Simulation summary

[r²SCAN] La2Y4NiAl2 (space group Immm): formation energy = -0.25 eV per atom
[r²SCAN] Y4MgP3 (space group P6_3/mmc): volumetric mass density = 3.83 g cm⁻³, energy above the convex hull of competing phases = 73 meV atom⁻¹, cohesion energy = 4.90 eV per atom, density of states at the Fermi level = 0.41 per eV per atom
[r2SCAN+rVV10] LaThPSe3 (space group Pc): volumetric mass density = 7.12 g cm⁻³, cohesion energy = 5.54 eV per atom, density of states at the Fermi level = 0.055 per eV per atom
[HSE] KMgAlF6 (space group F-43m): calculated E_gap = 9.85 eV
[GGA-PBE] CuGaBr4 (space group I-4): formation energy = -0.68 eV per atom
[DD-r2SCANH] Be2B2O5 (space group Pna21): calculated E_gap = 12.05 eV
[r2SCAN+U+rVV10] potassium pentafluoromanganate(III) (K2MnF5) (space group P-1): atomic volume = 15.5 Å³/atom
[r²SCAN] cobalt metavanadate (CoV2O6) (space group P2_1/c): maximum local magnetic moment = 2.42 μB, magnetization = 0.00 T, energy by which FM order is favored over the best competing order = -1 meV per magnetic atom [measured: CoV2O6 (C2/m): ordered moment = 4.77 μB (for Co, 4 K, neutron powder diffraction); CoV2O6 (P-1): saturation moment per atom = 0.3222 μB (powder, in a saturating field, 2 K, magnetisation isotherm)]
[r²SCAN] Cr2S (space group Fm-3m): formation energy = -0.23 eV per atom
[GGA-PBE] LaIrAl (space group P4/nmm): volumetric mass density = 8.56 g cm⁻³, energy above the convex hull of competing phases = 81 meV atom⁻¹, cohesion energy = 5.74 eV per atom, density of states at the Fermi level = 0.75 per eV per atom
[r2SCAN+rVV10] magnesium heptaboride (MgB7) (space group Imma): calculated smallest direct gap = 2.00 eV
[r2SCAN+rVV10] zinc indium sulfide (ZnIn2S4) (space group C222_1), spin polarisation off: volumetric mass density = 4.17 g cm⁻³, cohesion energy = 3.52 eV per atom [measured: ZnIn2S4 (layered hexagonal): density = 4.38 g/cm³]
[r2SCANh] CuCdO2Br (space group Cmcm): formation energy = -0.82 eV per atom
[HSE] barium thorate (BaThO3) (space group Imma): calculated E_gap = 5.11 eV
[r²SCAN] aluminum arsenate (AlAsO4) (space group Cmcm): formation energy = -2.14 eV per atom [measured: AlAsO4 (P3121): formation enthalpy = -1431.1 kJ/mol (298.15 K)]
[HSEsol] thallium cadmium triiodide (TlCdI3) (space group Pnma): atomic volume = 35.6 Å³/atom
[GGA-PBE] KVO2 (space group I-42d): atomic volume = 16.1 Å³/atom
[vdW-DF-cx] KCaBiI6 (space group P312): atomic volume = 46.3 Å³/atom
[G0W0@r2SCAN] vacancy-ordered double perovskite potassium hexabromoplatinate(IV), start: r²SCAN: minimum over k of E_c(k) − E_v(k) in r2SCAN-based G0W0 = 3.07 eV, G₀W₀/r²SCAN gap difference E_g(direct) − E_g(fundamental) = 0.02 eV
[HSEsol] AgBiTe2 (space group P3221): calculated E_gap = 0.62 eV [measured: AgBiTe2 (rocksalt (B1), Fm-3m): band gap = 0.3 eV]
[r2SCAN+rVV10] CdVI4 (space group Cm): formation energy = -0.72 eV per atom
[r2SCAN+U] LiFeTiO4 (space group P212121) (remark: the magnetic order is undecided): maximum local magnetic moment = 3.92 μB, magnetization = 0.00 T, energy by which FM order is favored over the best competing order = -100 meV per magnetic atom [measured: LiFeTiO4 (spinel, Fd-3m): saturation moment per atom = 0.011 μB (not the sample quenched from 1000 C)]
[r²SCAN] Na2Fe2O5 (space group P4/nmm): atomic volume = 12.4 Å³/atom
[r2SCAN+rVV10] Tl2Cd2Pt3S6 (space group R-3m): volumetric mass density = 8.12 g cm⁻³, energy above the convex hull of competing phases = 9 meV atom⁻¹, cohesion energy = 3.98 eV per atom
[r²SCAN] Li13Ni2N4 (space group P3m1): volumetric mass density = 1.74 g cm⁻³, energy above the convex hull of competing phases = 32 meV atom⁻¹, cohesion energy = 2.92 eV per atom, density of states at the Fermi level = 0.12 per eV per atom
[r2SCAN+rVV10] MnF2·2H2O (space group C2/m): magnetic moment per atom = 0.00 μB per atom
[HSE] Ba2CdAs2 (space group Cmc2_1): calculated smallest direct gap = 1.03 eV, volumetric mass density = 5.44 g cm⁻³, energy above the convex hull of competing phases = -75 meV atom⁻¹
[r²SCAN] RbLi6Se3 (space group P-3m1): formation energy = -1.24 eV per atom
[GGA-PBE] LiLaAsH (space group P-6m2): volumetric mass density = 5.47 g cm⁻³, energy above the convex hull of competing phases = -63 meV atom⁻¹, cohesion energy = 3.82 eV per atom
[r2SCAN+rVV10] BiPtI (space group F-43m): volumetric mass density = 9.26 g cm⁻³, energy above the convex hull of competing phases = 72 meV atom⁻¹, cohesion energy = 3.65 eV per atom
[r²SCAN] ZnMn2O3 (space group I-4m2): atomic volume = 12.5 Å³/atom
[r²SCAN] calcium orthovanadate (Ca3V2O8) (space group R-3m): atomic volume = 13.9 Å³/atom